Calculated properties

We ran r²SCAN+D3(BJ)-ATM on the (010) orthorhombic ZrLu2O5 surface in Cmcm, no. 63 (d_slab = 10.9 Å) and found that its calculated smallest direct gap is 3.480 eV. When the (010) monoclinic HgK2Cl4 surface in C2/m, no. 12 (d_slab = 6.2 Å) is calculated with HSE06, the calculated smallest direct gap is 3.445 eV. We ran HSE06 on the (10-10) surface of Na3Ba3PBi2 in P-62m (14.5 Å film) and found that its calculated smallest direct gap is 0.713 eV. We ran HSE06 on the (010) monoclinic Bi2Te2Se surface in P2_1/m, no. 11 (d_slab = 6.5 Å) (remark: doubtful: the cell's symmetry or starting geometry may have kept it from a lower structure) and found that its calculated smallest direct gap is 1.022 eV. Experiment gives bulk Bi2Te2Se (R-3m) a band gap of 0.29 eV (maximum of Bi2Te3-Bi2Se3 solid solutions, near this composition). We ran r²SCAN+SOC on hexagonal SnCdS2 in P6_3mc, no. 186 and found that its calculated smallest direct gap is 1.677 eV. When the (11-20) rhombohedral GaCdAsS surface in R3m, no. 160 (d_slab = 4.0 Å) is calculated with HSE06, the calculated smallest direct gap is 3.019 eV. When orthorhombic TiCl2 (titanium dichloride) in Fmm2, no. 42 is calculated with HSE06+D3, the calculated smallest direct gap is 1.632 eV. When a sheet of Nb3SBr7 in P3m1 (1 layer) is calculated with HSE12s, the calculated smallest direct gap is 1.640 eV. We ran HSE06 on the (11-20) rhombohedral Al3InP2As2 surface in R3m, no. 160 (d_slab = 6.0 Å) and found that its calculated smallest direct gap is 1.141 eV. We ran HSE12+SOC on the (001) tetragonal ordered CaSe0.8Te0.2 surface in I4/m, no. 87 (d_slab = 11.9 Å) and found that its calculated smallest direct gap is 3.156 eV. We ran HSE06 on the (001) orthorhombic CdAuRbS2 surface in Pcca, no. 54 (d_slab = 10.4 Å) and found that its calculated smallest direct gap is 1.494 eV. When the (100) tetragonal Bi2MgBa surface in P4/nmm, no. 129 (d_slab = 4.7 Å) is calculated with HISS+SOC, the calculated smallest direct gap is 0.393 eV. We ran HSE06 on the (11-20) trigonal GaBP2 surface in P3m1, no. 156 (d_slab = 3.5 Å) and found that its calculated smallest direct gap is 2.281 eV. When Ga2STe2 in Imm2 is calculated with PBEsol, the calculated smallest direct gap is 1.423 eV. We ran LDA on the (11-20) rhombohedral TiMgN2 surface in R-3m, no. 166 (d_slab = 10.5 Å) and found that its calculated smallest direct gap is 0.524 eV. When a 2D slab of rhombohedral Sb2SSe2 in R-3m, no. 166 (layer number N = 1) is calculated with rev-vdW-DF2, the calculated smallest direct gap is 0.893 eV. In experiments on Sb2SSe2 (alloy, Pnma), the band gap is 1.25 eV (nanostructure, optical absorption). When the (10-10) trigonal SrBa2S3 surface in P-3m1, no. 164 (d_slab = 3.8 Å) is calculated with HSE06, the calculated smallest direct gap is 2.226 eV. We ran PBEsol on hexagonal SrAs2O6 in P6_3/mcm, no. 193 and found that its calculated smallest direct gap is 3.833 eV. We ran HSEsol on orthorhombic InSc2Y3N6 in Cmmm, no. 65 and found that its calculated smallest direct gap is 1.524 eV. When the (001) surface of KZrF5 in Immm (9.1 Å film) is calculated with HSE06, the calculated smallest direct gap is 8.298 eV. When the (100) surface of Ag2TeI4 in I4/m (16.0 Å film) is calculated with N12-SX, the calculated smallest direct gap is 2.032 eV. We ran HSE06 on orthorhombic Li2RbF3 in Immm, no. 71 and found that its calculated smallest direct gap is 9.476 eV. When monoclinic ZnHg4CdS6 in Cm, no. 8 is calculated with r²SCAN+SOC, the calculated smallest direct gap is 0.388 eV. We ran HISS on the (110) half-Heusler CdNaAs surface (d_slab = 18.4 Å) and found that its calculated smallest direct gap is 0.809 eV.